Mn2Co21B6 (space group Fm-3m, #225), Al substituting for B (Al_B), site fraction 1/6; r2SCAN meta-GGA; density of states within about 0.4 eV of the Fermi level: 0.890 states/eV per atom; spin polarisation near the Fermi level: -54.18 %; net spin moment of the cell: 37.4 μB; largest spin moment on one atom: 3.560 μB
Sr2Pt4NiGe3 (space group P-4m2, #115), neutral Ni antisite on the Pt site (Ni_Pt) (site 3 of 3), cell size N_atoms = 30; BEEF-vdW; density of states within about 0.4 eV of the Fermi level: 0.706 states/eV per atom
Y2BiO2 (space group I4/mmm), Cl substituting for O, 1 in 10; DFT-LDA; density of states within about 0.4 eV of the Fermi level: 0.120 states/eV per atom
Ga3AlN3As (space group Cm, #8), Si substituting for Ga (Si_Ga) (next to 4 N), 16.7% Si-doped; optB88-vdW; density of states within about 0.4 eV of the Fermi level: 0.087 states/eV per atom
LaIrAl (space group Pnma), neutral Al-on-La antisite, 24-atom cell; rev-vdW-DF2; density of states within about 0.4 eV of the Fermi level: 0.568 states/eV per atom
Ce3UB3C5 (space group Pmm2, #25); GGA-PBEsol; density of states within about 0.4 eV of the Fermi level: 0.813 states/eV per atom
CaY8 (space group I4/mmm, #139); r2SCAN+D3(BJ); density of states within about 0.4 eV of the Fermi level: 1.615 states/eV per atom
Nb2CrMn (space group P4/mmm), neutral Cr-on-Nb antisite, 32-atom cell; SCAN+rVV10; density of states within about 0.4 eV of the Fermi level: 0.673 states/eV per atom
Ba3InSb2O9 (space group P-3m1), neutral Ba vacancy (site 1 of 2), 45-atom cell; HSE06 hybrid DFT; density of states within about 0.4 eV of the Fermi level: 0.030 states/eV per atom
TaRhZn2 (space group Cmm2, #35); GGA-PBEsol; density of states within about 0.4 eV of the Fermi level: 0.465 states/eV per atom; shear modulus (Hill average): 68.52 GPa; Young's modulus (Hill average): 179.7 GPa; Poisson's ratio (Hill average): 0.311; longitudinal speed of sound in a polycrystal: 4.599 km/s; transverse speed of sound in a polycrystal: 2.407 km/s
Sn4Ge11Si (space group P3m1, #156), neutral Ge vacancy defect (Vac_Ge) (site 6 of 11), cell size N_atoms = 48; r2SCAN meta-GGA; density of states within about 0.4 eV of the Fermi level: 0.157 states/eV per atom
LaRhIn (space group P31m, #157), neutral La antisite on the In site (La_In), cell size N_atoms = 27; HSE06 hybrid DFT; density of states within about 0.4 eV of the Fermi level: 0.582 states/eV per atom
YAg9Bi2 (space group P-1, #2); vdW-DF2; density of states within about 0.4 eV of the Fermi level: 0.433 states/eV per atom
ZrNb4CrC6 (space group P2/m, #10); r2SCAN meta-GGA (remark: not the ground state); density of states within about 0.4 eV of the Fermi level: 0.317 states/eV per atom; spin polarisation near the Fermi level: 12.18 %; largest spin moment on one atom: 2.430 μB
PtNi3Si2 (space group P4mm, #99); optB86b-vdW; density of states within about 0.4 eV of the Fermi level: 0.247 states/eV per atom
AlB2-type CrB2 (space group P6/mmm, #191); BEEF-vdW; density of states within about 0.4 eV of the Fermi level: 0.655 states/eV per atom; spin polarisation near the Fermi level: 43.87 %; largest spin moment on one atom: 1.457 μB [experiment: ordered moment 0.5 μB (hexagonal C32 (AlB2-type), single crystal, for Cr, neutron scattering)]
V3B2 (space group P4/mbm), Sb substituting for V (12-fold site), 1 in 18; r2SCAN meta-GGA; density of states within about 0.4 eV of the Fermi level: 0.360 states/eV per atom
Ta2Mo2S5Se3 (space group P3m1, #156); rVV10; density of states within about 0.4 eV of the Fermi level: 0.388 states/eV per atom
Hf4GeC2P (space group P-6m2, #187), Si substituting for C (Si_C), site fraction 1/8; GGA-PBEsol; density of states within about 0.4 eV of the Fermi level: 0.320 states/eV per atom
Ba2Au (space group P-3m1, #164); GGA-PBEsol; density of states within about 0.4 eV of the Fermi level: 0.797 states/eV per atom
MoNi2Si2 (space group P4/mbm, #127), As substituting for Si (As_Si), site fraction 1/12; r2SCAN meta-GGA; density of states within about 0.4 eV of the Fermi level: 0.266 states/eV per atom
ZrTa2MoC3 (space group Cm, #8); HSE12s; density of states within about 0.4 eV of the Fermi level: 0.187 states/eV per atom
B2 PdAl (space group Pm-3m), Ti substituting for Al, 1 in 16; r2SCAN meta-GGA; density of states within about 0.4 eV of the Fermi level: 0.394 states/eV per atom
Sr2Fe3O3S2 (space group Pbam, #55), N substituting for S (N_S), site fraction 1/8; r2SCAN meta-GGA; density of states within about 0.4 eV of the Fermi level: 0.215 states/eV per atom; spin polarisation near the Fermi level: -89.08 %; net spin moment of the cell: 49 μB; largest spin moment on one atom: 3.612 μB